{"formula": "tetragonal CHN", "sg": "I4mm", "case": "at 2 GPa", "xc": "r²SCAN+D3(BJ)", "volume [Å³/atom]": 11}
{"formula": "Cs4Pb2Cl4IBr3", "sg": "Amm2", "xc": "DFT (r2SCAN)", "lattice constant a [Å]": 8.011, "lattice constant b [Å]": 8.011, "lattice constant c [Å]": 18.44, "density [g/cm³]": 4.082, "mean distance to the nearest neighbour [Å]": 3.133}
{"formula": "CaO", "sg": "Pm-3m", "case": "at 6 GPa", "xc": "hybrid DFT (HSE06)", "calculated smallest direct gap [eV]": 4.831, "hole mass (harmonic mean over directions) [m_e]": 0.700, "lab value": "CaO (NaCl structure, Fm-3m) at ambient pressure: smallest direct gap 6.88 eV (2 K, at X)"}
{"formula": "Mo2Co3Ni3", "sg": "P-6m2", "xc": "DFT (r2SCAN)", "density [g/cm³]": 9.945, "mean distance to the nearest neighbour [Å]": 2.485, "lattice constant a [Å]": 5.053, "lattice constant c [Å]": 4.114, "mean distance from the Co site to its 12 nearest neighbours [Å]": 2.521}
{"formula": "CaH2", "sg": "Fm-3m", "case": "+0.5% biaxial strain in the (001) plane", "xc": "DFT (LDA)", "energy relative to the unstrained cell [meV/atom]": 0.136, "mean in-plane stress, positive in tension [GPa]": 0.566}
{"formula": "AgCu2I4", "sg": "P-42m", "xc": "GFN1-xTB (tight binding)", "elastic constant C33 [GPa]": 25.34, "elastic constant C44 [GPa]": 9.94, "Poisson's ratio (Hill average)": 0.319, "longitudinal speed of sound in a polycrystal [km/s]": 2.479, "transverse speed of sound in a polycrystal [km/s]": 1.279, "elastic Debye temperature [K]": 132.7}
{"formula": "Sc3Ga2N5", "sg": "I-4m2", "xc": "DFT (PBEsol)", "formation energy [eV/atom]": -1.2}
{"formula": "Mg3Cd2ZnSe6", "sg": "P3m1", "xc": "PET-OMat-S (machine-learned potential)", "formation energy [eV/atom]": -0.9}
{"formula": "TaTcIrGa", "sg": "P42/mmc", "xc": "DFT (r2SCAN)", "density [g/cm³]": 14.99, "mean distance to the nearest neighbour [Å]": 2.690, "lattice constant a [Å]": 4.347, "lattice constant c [Å]": 6.339, "mean distance from the Ga site to its 8 nearest neighbours [Å]": 2.690}
{"formula": "ZrIr2Si", "sg": "Cmcm", "xc": "PET-OMat-S (machine-learned potential)", "bulk modulus [GPa]": 223}
{"formula": "CdHg2ZnTe4", "sg": "P-4m2", "xc": "DFT (r2SCAN)", "elastic constant C13 [GPa]": 36.01, "elastic constant C33 [GPa]": 55.52, "elastic constant C44 [GPa]": 21.74, "Poisson's ratio (Hill average)": 0.334, "longitudinal speed of sound in a polycrystal [km/s]": 3.069, "transverse speed of sound in a polycrystal [km/s]": 1.532}
{"formula": "ordered PtS1.6Se0.4", "sg": "P-3m1", "case": "at 1 GPa", "xc": "rev-vdW-DF2", "volume [Å³/atom]": 18}
{"formula": "ordered Ba0.5Sr0.5O", "sg": "P-6m2", "case": "+1% uniaxial strain along [11-20]", "xc": "AM05", "energy relative to the unstrained cell [meV/atom]": 0.559, "uniaxial stress, positive in tension [GPa]": 0.948}
{"formula": "YAgAl", "sg": "Imm2", "xc": "DFT (PBEsol)", "lowest optical phonon at the zone centre (negative if imaginary) [cm⁻¹]": 70.62}
{"formula": "In4NAs3", "sg": "Pmm2", "xc": "DFT (r2SCAN)", "lattice constant a [Å]": 4.115, "lattice constant b [Å]": 8.327, "lattice constant c [Å]": 5.758, "density [g/cm³]": 5.875, "mean distance to the nearest neighbour [Å]": 2.413}
{"formula": "Ag2AuCu5", "sg": "Amm2", "xc": "PET-OMat-S (machine-learned potential)", "shear modulus (Hill average) [GPa]": 32.83, "Young's modulus (Hill average) [GPa]": 90.52, "Poisson's ratio (Hill average)": 0.378, "longitudinal speed of sound in a polycrystal [km/s]": 3.953, "transverse speed of sound in a polycrystal [km/s]": 1.748, "elastic Debye temperature [K]": 243.1}
{"formula": "RhInCu2", "sg": "Pmm2", "xc": "r²SCAN+SOC", "calculated band gap [eV]": 0.0}
{"formula": "Ti2CoSi2", "sg": "P4/mbm", "xc": "TM", "volume [Å³/atom]": 13}
{"formula": "C2H2N4O12", "sg": "P21/c", "case": "+2.4% biaxial strain in the (010) plane, other dimensions held", "xc": "HSE06+D3(BJ)", "calculated smallest direct gap [eV]": 6.004}
{"formula": "NbMoTi6", "sg": "P4/mmm", "xc": "DFT (r2SCAN)", "density of states within about 0.2 eV of the Fermi level [states/eV per atom]": 1.359}
{"formula": "Ti2GaSi", "sg": "P63/mmc", "xc": "DFT (r2SCAN)", "density of states within about 0.2 eV of the Fermi level [states/eV per atom]": 0.551}
{"formula": "ZnAl4As4Te", "sg": "R3m", "xc": "DFT (PBEsol)", "lowest optical phonon at the zone centre (negative if imaginary) [cm⁻¹]": 38.05}
{"formula": "Mg3Sn2ZnO6", "sg": "P4mm", "xc": "MACE-MPA-0+D3(BJ) (machine-learned potential)", "volume [Å³/atom]": 16}
{"formula": "Co2O3", "sg": "Ia-3", "xc": "DFT (PBEsol)", "density [g/cm³]": 6.404, "mean distance to the nearest neighbour [Å]": 1.837, "lattice constant a [Å]": 8.828, "mean distance from the Co site to its 6 nearest neighbours [Å]": 1.903, "lab value": "Co2O3 (phase not stated): density 5.18 g/cm³ (288 to 298 K)"}
{"formula": "Li4Si2S5O", "sg": "Cm", "xc": "DFT (PBEsol)", "volume [Å³/atom]": 17}
{"formula": "Mg7S5Se2", "sg": "R-3m", "xc": "PET-OMat-S (machine-learned potential)", "formation energy [eV/atom]": -1.4}
{"formula": "Sr2AsBr", "sg": "R-3m", "xc": "DFT (LDA)", "remark": "doubtful: it includes the strain energy of another functional's geometry", "formation energy [eV/atom]": -1.7}
{"formula": "Mg4Pb4Te3SSe4", "sg": "P1", "xc": "DFT (PBEsol)", "formation energy [eV/atom]": -0.7}
{"formula": "Li2SOH2", "sg": "Pm", "xc": "hybrid DFT (HSE06)", "energy relative to the Pmn21 order [meV/atom]": 24.21}
{"formula": "Mn2PdAuSb2", "sg": "P-4m2", "xc": "hybrid DFT (HSE06)", "magnetic moment [μB/atom]": 1.5}
{"formula": "C6H12N2O8", "sg": "P-1", "case": "at 2 GPa", "xc": "rVV10", "volume [Å³/atom]": 8, "lab value": "C6H12N2O8 (P-1) at ambient pressure: volume 8.99 Å³/atom (120 K, diffraction)"}
{"formula": "Cs4AuH3", "sg": "Pmm2", "xc": "DFT (r2SCAN)", "volume [Å³/atom]": 37}